Computed values

Calculations on a sheet of CdBr2 (two layers, turned 180°, Br over Br) with LDA yield an electron affinity χ of 4.20 eV.
With SevenNet-0 (machine-learned potential), we obtain for FeNiB2 (space group Pmc21) an average volume per atom of 7.9 Å³ per atom.
With GGA-PBE, we obtain for nickel a cell length a of 3.519 angstrom, a density ρ of 8.947 g/cc, an average nearest-neighbor distance of 2.488 angstrom and a mean bond length at the Ni site for 12-fold coordination of 2.488 angstrom. When Ni (Fm-3m) is measured, a = 3.524 Å (face-centered cubic, 300 K) and the density is 8.85 g/cm³ (99.0% Ni, annealed).
Calculations on Ca3La3Pb2 (space group R-3m) (2 + 2 superlattice) with GGA-PBEsol yield an electronic DOS in a window of about ±0.4 eV centered on the Fermi energy of 0.836 states/eV per atom.
With PET-OMat-S (machine-learned potential), we obtain for Ti4P2IBr (space group P-6m2) (2 + 2 superlattice) an average volume per atom of 18.1 Å³ per atom.
Calculations on IrPt2Cu3 (space group P3m1) with GGA-PBE yield an electronic DOS in a window of about ±0.4 eV centered on the Fermi energy of 0.802 states/eV per atom, a spin polarization P close to the Fermi level of -2.99 % and a largest local magnetic moment (spin contribution) of 0.403 μB.
With revPBE, we obtain for hafnium titanate (space group P21212) a computed band gap of 2.79 eV. In the lab, HfTiO4 (orthorhombic, Pbcn) shows an optical gap of 3.42 eV (film, annealed, indirect allowed transition, XPS Hf:Ti 0.38:0.62, optical absorption).
Calculations on Ba2TaSnO6 (space group P4/mmm) (1 + 1 superlattice) with r²SCAN (remark: doubtful) yield an electronic DOS in a window of about ±0.4 eV centered on the Fermi energy of 0.126 states/eV per atom.
Calculations on HgMgSeTe (space group Pmm2) with GGA-PBE yield a density ρ of 5.586 g/cc, an average nearest-neighbor distance of 2.700 angstrom, a cell length a of 4.522 angstrom, a lattice constant b of 4.527 angstrom, a unit-cell edge length c of 6.265 angstrom and a mean bond length at the Mg site for 4-fold coordination of 2.712 angstrom.
With PET-MAD-S 1.6+D3(BJ) (machine-learned potential), we obtain for WMoS2TeSe (space group P3m1) (2 + 2 superlattice) an average volume per atom of 20.1 Å³ per atom.
Calculations on NbMoSe4 (space group P-6m2) with LDA (remark: doubtful: it includes the strain energy of another functional's geometry) yield a formation energy per atom of -0.78 eV atom⁻¹.
Calculations on L10 PdPt (space group P4/mmm) (1 + 1 superlattice) with LDA yield a computed band gap of 0.00 eV.